Computed values

When substitutional lead on the tantalum site in tetragonal Ta₄N₅ in I4/m (substituted fraction x = 1/16) is calculated with hybrid DFT (HSE06), the density of electronic states g(E) within roughly 0.4 eV on either side of the Fermi level is 0.158 states/eV per atom.

We ran DFT (r2SCAN) on substitutional tantalum on the tungsten site in tetragonal MgWRh₂ in P4/mmm (substituted fraction x = 1/8) and found that its density of electronic states g(E) within roughly 0.4 eV on either side of the Fermi level is 0.538 states/eV per atom.

We ran hybrid DFT (HSE06) on tetragonal indium bismuthide (InBi) in P4/nmm and found that its density of electronic states g(E) within roughly 0.4 eV on either side of the Fermi level is 0.251 states/eV per atom.

We ran DFT-PBEsol on zeta-Fe2N-type ditungsten carbide and found that its density of electronic states g(E) within roughly 0.4 eV on either side of the Fermi level is 0.482 states/eV per atom.

When BaSr3Zn2 in C2/m is calculated with DFT-PBEsol, the density of electronic states g(E) within roughly 0.4 eV on either side of the Fermi level is 1.248 states/eV per atom, the isotropic shear modulus μ (Hill approximation) is 6.59 GPa, the VRH Young's modulus is 17.25 GPa, the νH is 0.310, the polycrystalline P-wave velocity is 2.539 km s⁻¹ and the transverse wave speed cT in a polycrystalline solid is 1.333 km s⁻¹.

We ran HSE12s on a neutral niobium-on-molybdenum antisite defect in cubic Nb₆MoSn in Pm3̄ (32-atom host supercell) and found that its density of electronic states g(E) within roughly 0.4 eV on either side of the Fermi level is 0.600 states/eV per atom.

We ran DFT-PBEsol on a neutral vacant nitrogen site (site 5 of 5) in monoclinic Nb₅WCN₅ in Cm (36-atom host supercell) and found that its density of electronic states g(E) within roughly 0.4 eV on either side of the Fermi level is 0.299 states/eV per atom.

When a neutral Sn vacancy (site 1 of 3) in Sr2CaZn3Sn4 in P-4m2 (30-atom cell) is calculated with r2SCAN+rVV10, the density of electronic states g(E) within roughly 0.4 eV on either side of the Fermi level is 0.265 states/eV per atom.

When Ba2Au4AgSi3 in C222 is calculated with hybrid DFT (HSE06), the density of electronic states g(E) within roughly 0.4 eV on either side of the Fermi level is 0.320 states/eV per atom.

When a neutral palladium-on-yttrium antisite defect in trigonal YPdSn in P31m (27-atom host supercell) is calculated with DFT (r2SCAN), the density of electronic states g(E) within roughly 0.4 eV on either side of the Fermi level is 0.473 states/eV per atom.

When hexagonal ErCuSi in P6₃/mmc is calculated with hybrid DFT (HSE06), the density of electronic states g(E) within roughly 0.4 eV on either side of the Fermi level is 0.236 states/eV per atom, the spin polarization around the Fermi energy is 21.01 % and the largest atomic spin magnetic moment is 3.028 μ_B. When ErCuSi (P63/mmc) is measured, the ordered moment is 9.1 μB (for Er, neutron powder diffraction).

We ran BLYP on cubic AuBiAs in P2₁3 and found that its density of electronic states g(E) within roughly 0.4 eV on either side of the Fermi level is 0.442 states/eV per atom.

When a neutral vacant magnesium site in tetragonal Mg₂AuIn in P4/mmm (32-atom host supercell) is calculated with optB88-vdW, the density of electronic states g(E) within roughly 0.4 eV on either side of the Fermi level is 0.340 states/eV per atom.

We ran DFT (r2SCAN) on LaRh2PtB in P2/m and found that its density of electronic states g(E) within roughly 0.4 eV on either side of the Fermi level is 0.231 states/eV per atom.

When In substituting for Sc in ScTe2 in C2/m (1 in 10) is calculated with r2SCAN+SOC (remark: doubtful: the cells may differ in a second way, such as a distortion that only some of them made, so their differences needn't come from the stated change), the density of electronic states g(E) within roughly 0.4 eV on either side of the Fermi level is 0.185 states/eV per atom.

When trigonal NbWAl₁₀ in P312 is calculated with BLYP, the density of electronic states g(E) within roughly 0.4 eV on either side of the Fermi level is 0.417 states/eV per atom.